DFT results

Compound & Space group & observed & Theory & Result \\
\hline
gamma-silver tungsten oxide & - & band gap 3.21 eV (powder, diffuse reflectance) & HSE06 & theoretical band gap 3.31 eV \\
BiIrOS2 & C2/m & - & r2SCAN+D4 & density 9.60 g/cm³; energy above competing phases 100 meV/atom \\